| Crystal | Space group | System | Functional | Calculated minimum direct band gap [eV] | experimental value |
|---|---|---|---|---|---|
| TaPb2LaO6 | C2/m, #12 | (001) in-plane biaxial strain of +2.4%, no out-of-plane cell relaxation | PBEsol | 1.984 | - |
| ordered W0.5Mo0.5O3 | P4/n, #85 | (001) plane strained biaxially by +0.5% | TPSS | 0.377 | - |
| Zn2GeSiN4 | P21 | +0.5% biaxial strain in the (001) plane | PBE | 2.502 | - |
| MgPb2S2Se | P3m1 | on the lattice of MgCd2S2Se | HSEsol | 0.853 | - |
| YScGa2O6 | P21/c | -3% biaxial strain in the (001) plane | PBEsol | 2.508 | - |
| ordered Cs0.5Rb0.5MgCl3 | P-6m2, #187 | - | r2SCAN | 5.779 | - |
| aragonite-type lanthanum borate | - | pressure: 3 GPa | HSE06 | 6.905 | - |
| Li2SrSiO4 (lithium strontium orthosilicate) | P3121, #152 | shear strain of +3.38% between the [11-20] and [1-100] directions | HSE06@PBE | 6.715 | - |
| Ca2ZnN2 | I4/mmm | +2.4% uniaxial strain along [110], other dimensions held | PBE | 1.012 | unstrained Ca2ZnN2 (crystalline Ca2ZnN2, I4/mmm): smallest direct gap 1.9 eV (powder) |
| TiSiO4 | Cmmm | +2% biaxial strain in the (001) plane | HSE06 | 2.622 | - |
| Al4SbAs3 | P-43m | +3% uniaxial strain along [001] | GW (G₀W₀@PBE) | 1.208 | - |
| Ruddlesden-Popper ZrSr2O4 | I4/mmm, #139 | -2.4% [001] uniaxial strain | HSE06@PBE | 5.124 | - |
| AlInYN3 | P3m1, #156 | - | PBE0 | 3.665 | - |
| BiTaO4 (bismuth tantalate) | Pbcn, #60 | - | HSE06 | 4.270 | BiTaO4 (P-1): band gap 3.06 eV (powder, UV-vis diffuse reflectance) |
| 4H-zinc selenide | - | (0001) plane strained biaxially by +2.4% | PBE0@PBE | 2.902 | unstrained ZnSe (F-43m): band gap 2.69 eV (bulk, UV-Vis absorption) |
| CsMgBr3 | P63/mmc | on the lattice of CsCdBr3 | HSE06@PBE | 5.032 | - |
| Cd6SSe5 | P3m1 | - | PBEsol | 0.558 | - |
| HfMoO5 | Pm | - | PBE0@PBE | 3.269 | - |
| sulvanite-type copper tantalum selenide | - | - | LDA | 1.933 | - |
| InS (indium monosulfide) | - | 2D sheet | LDA | 1.932 | - |
| NbNaS2 | P63/mmc, #194 | (10-10) plane strained biaxially by +3% | GW (G₀W₀@PBEsol) | 1.522 | - |
| Al2ScYO6 | P-3m1, #164 | using the YLuAl2O6 cell parameters | PBE | 3.908 | - |
| demicheleite-(Cl) (bismuth sulfochloride) | Pnma, #62 | pressure: 6 GPa | r2SCAN+D3(BJ) | 2.068 | BiSCl (Pnma) at ambient pressure: band gap 1.89 eV (experimental value quoted from Springer Materials) |
| ordered AlTa0.5Nb0.5N2O | P1, #1 | (001) plane strained biaxially by -2% | HSE06@PBE | 4.463 | - |